Computed values

Within PBE+U, W<sub>2</sub>FeMnO<sub>8</sub> in #12 is found to have a net moment of 0.75 μB/atom. Within PBE+U, Li4MnVO6 in C2/c is found to have a net moment of 0.33 μB/atom. Within PBEsol, PdMnTe<sub>2</sub> in #164 is found to have a net moment of 0.87 μB/atom. Within PBE, Zn<sub>2</sub>CrTi<sub>3</sub>C in #227 is found to have a net moment of 0.28 μB/atom. Within rSCAN, L10 NiFe in #123 (+1% biaxial strain in the (001) plane) is found to have a net moment of 1.76 μB/atom. Experimentally, unstrained NiFe (alloy, Fm-3m) has a saturation moment per atom of 1.64 μB (magnetic induction). Within PBE, Ta6Co16Si7 in Fm-3m is found to have a net moment of 0.00 μB/atom. Within PBE, Cu<sub>2</sub>AgCo<sub>2</sub> in #166 (+2.4% biaxial strain in the (0001) plane) is found to have a net moment of 0.67 μB/atom. Mn<sub>2</sub>Sb (dimanganese antimonide) in #129 (spins ferromagnetic) was studied in PBEsol, where its net moment equals 1.62 μB/atom. In the lab, Mn2Sb (P4/nmm) shows a saturation moment per atom of 0.633 μB. A 2D slab of VPBr (+1% biaxial strain in its plane) was studied in PBE (remark: doubtful), where its net moment equals 0.11 μB/atom. Within PBEsol, NaFeO<sub>2</sub> (sodium ferrite) in #12 (+1% uniaxial strain along [001]) is found to have a net moment of 0.00 μB/atom. Experimentally, unstrained NaFeO2 (R-3m) has a saturation moment per atom of 1.25 μB (in a saturating field, pulsed-field magnetization to 25 T). A 2D slab of CoCl<sub>2</sub> (cobalt(II) chloride) (-1.5% uniaxial strain along a shortest lattice vector) was studied in PBEsol, where its net moment equals 1.00 μB/atom. Within r²SCAN, Co<sub>3</sub>Fe<sub>4</sub>Mn in #35 (+1.5% biaxial strain in the (001) plane) is found to have a net moment of 2.46 μB/atom. Within revTPSS, L12 NiFe<sub>3</sub> in #221 (-3.6% biaxial strain in the (111) plane) is found to have a net moment of 1.49 μB/atom. Within PBE, RuCo2Cu in Cm is found to have a net moment of 0.94 μB/atom. MoReTe4 in P-6m2 (at 0.5 GPa) was studied in optB86b-vdW, where its net moment equals 0.09 μB/atom. Within PBE, full-Heusler Pd<sub>2</sub>MnSb is found to have a net moment of 1.08 μB/atom. Experiment gives Pd2MnSb (Fm-3m) a net moment of 1.1 μB/atom. Within PBE, Nb<sub>4</sub>Cr<sub>2</sub>Ge<sub>5</sub> in #72 is found to have a net moment of 0.00 μB/atom. ZnMnTe<sub>2</sub> in #164 was studied in PBE (remark: not the ground state), where its net moment equals 1.20 μB/atom. Within revPBE, MgMn5S3Se3 in P3m1 is found to have a net moment of 2.08 μB/atom. Within r²SCAN+D3(BJ), CrI<sub>2</sub> (chromium(II) iodide) in #4 (+4.5% biaxial strain in the (010) plane) is found to have a net moment of 0.00 μB/atom. Mn<sub>2</sub>STe in #166 (-2.4% uniaxial strain along [0001]) was studied in PBEsol, where its net moment equals 0.00 μB/atom. Within PBE+U, MnCsO<sub>2</sub> in #64 is found to have a net moment of 1.00 μB/atom. Within PBEsol, MnCdTe<sub>2</sub> in #8 (-0.75% uniaxial strain along [010]) is found to have a net moment of 0.00 μB/atom. Within SCAN, CoTiZrSi<sub>2</sub> in #119 is found to have a net moment of 0.34 μB/atom.